Simulation summary

1. cubic Gd2Hf2O7 [Fd-3m, cubic], Bi_Hf, 1 out of 8: HSE06 computed largest gap near EF 2.311 eV, computed HOMO-LUMO energy gap ΔEHL 1.134 eV, total spin moment per cell 57 Bohr magnetons, maximum local spin moment 6.939 Bohr magnetons
2. HfS3 [P21/m], C substituting for S (site 2 of 3), 1 in 24: rVV10 computed largest gap near EF 0.763 eV, computed HOMO-LUMO energy gap ΔEHL 0.763 eV [experiment: undoped HfS3 (ZrSe3 type, P21/m): optical gap = 2.8 eV (optical absorption)]
3. In5Al2Sb7 [Cm]: r2SCAN+D3(BJ) computed largest gap near EF 0.559 eV, computed HOMO-LUMO energy gap ΔEHL 0.559 eV
4. monoclinic CsRbBi2S4 [C2, monoclinic], Ge_Bi (site 2 of 2), x_Ge = 12.5%: HSE06 computed largest gap near EF 2.535 eV, computed HOMO-LUMO energy gap ΔEHL 0.000 eV
5. tetragonal InGa2Al2P5 [I-4m2, tetragonal]: PBEsol computed largest gap near EF 1.241 eV, computed HOMO-LUMO energy gap ΔEHL 1.241 eV
6. tetragonal InAl3P4 [P-4m2, tetragonal], Ga_Al (site 1 of 2), 1 out of 12: r²SCAN computed largest gap near EF 1.864 eV, computed HOMO-LUMO energy gap ΔEHL 1.864 eV
7. β-HgS: HSE06 computed largest gap near EF 0.370 eV, computed HOMO-LUMO energy gap ΔEHL 0.370 eV [experiment: HgS (F-43m): optical gap = 0.54 eV (film, absorption edge from transmission and reflection)]
8. tetragonal CsMg4SbBi2 [P4/mmm, tetragonal]: B3LYP computed largest gap near EF 1.843 eV, computed HOMO-LUMO energy gap ΔEHL 1.843 eV
9. monoclinic HfVSi2O7 [C2, monoclinic], F_O (site 1 of 4), 1 out of 21: HSE06 computed largest gap near EF 2.485 eV, computed HOMO-LUMO energy gap ΔEHL 0.095 eV, total spin moment per cell 8 Bohr magnetons, maximum local spin moment 2.669 Bohr magnetons
10. monoclinic BaCuSi2P3 [P21/m, monoclinic]: B3LYP computed largest gap near EF 2.062 eV, computed HOMO-LUMO energy gap ΔEHL 2.062 eV
11. monoclinic Sr2Bi2O2Se3 [C2/m, monoclinic], As_Se (10-fold site), 1 out of 9: HSE06 computed largest gap near EF 1.442 eV, computed HOMO-LUMO energy gap ΔEHL 0.000 eV
12. monoclinic In3Al2P4Sb [Cm, monoclinic], V_In (q = 0) (site 3 of 3), 30-atom supercell: optB86b-vdW (remark: doubtful) computed largest gap near EF 0.347 eV
13. MgAl2O4 spinel, Zn_Al, 1 out of 16: HSE06 computed largest gap near EF 5.684 eV, computed HOMO-LUMO energy gap ΔEHL 0.463 eV, total spin moment per cell 1 Bohr magnetons, maximum local spin moment 0.125 Bohr magnetons
14. rhombohedral B5N3P2 [R3m, rhombohedral], P_N (q = 0) (site 1 of 3), 40-atom supercell: GW (G0W0@HSE06) computed largest gap near EF 1.085 eV, computed HOMO-LUMO energy gap ΔEHL 1.085 eV
15. triclinic SiO2 [P1, triclinic]: r2SCANh computed largest gap near EF 7.299 eV, computed HOMO-LUMO energy gap ΔEHL 7.299 eV [experiment: SiO2 (α-quartz, P3121): band gap = 8.9 eV]
16. cubic CsBaIrH6 [F-43m, cubic], Ba_i (q = 0), 72-atom supercell: HSE06 computed largest gap near EF 3.671 eV, total spin moment per cell 2 Bohr magnetons, maximum local spin moment 0.092 Bohr magnetons
17. monoclinic BaPbHgO2Br2 [Cm, monoclinic]: DD-RSH-CAM computed largest gap near EF 4.754 eV, computed HOMO-LUMO energy gap ΔEHL 4.754 eV
18. trigonal TiSi3O8 [P3, trigonal], C_Si (site 2 of 3), 1 out of 9: HSEsol computed largest gap near EF 6.002 eV, computed HOMO-LUMO energy gap ΔEHL 6.002 eV
19. orthorhombic B3Si [Imma, orthorhombic]: LDA computed largest gap near EF 1.407 eV, computed HOMO-LUMO energy gap ΔEHL 1.407 eV [experiment: band gap = 2.0 eV (diffuse reflectance)]
20. Cu2ZnSnS4 [P-42c], neutral S-on-Sn antisite, 32-atom cell: HSE06 (remark: doubtful: the run may have ended in a false, metastable or unconverged electronic or spin state) computed largest gap near EF 0.611 eV, computed HOMO-LUMO energy gap ΔEHL 0.000 eV
21. orthorhombic In7AlAs8 [Pmm2, orthorhombic], Al_In (q = 0) (site 2 of 5), 32-atom supercell: revPBE0 computed largest gap near EF 1.258 eV, computed HOMO-LUMO energy gap ΔEHL 1.258 eV
22. trigonal SnHgS2 [P-3m1, trigonal], Ge_Sn, 1 out of 9: HSE06 computed largest gap near EF 0.355 eV, computed HOMO-LUMO energy gap ΔEHL 0.355 eV
23. tetragonal Cs3CdBr5 [I4/mcm, tetragonal], Al_Cd, 1 out of 4: HISS computed largest gap near EF 3.728 eV, computed HOMO-LUMO energy gap ΔEHL 0.953 eV, total spin moment per cell 1 Bohr magnetons, maximum local spin moment 0.381 Bohr magnetons
24. SrAg2S2 [P-3m1]: vdW-DF3-opt2 computed largest gap near EF 0.735 eV, computed HOMO-LUMO energy gap ΔEHL 0.735 eV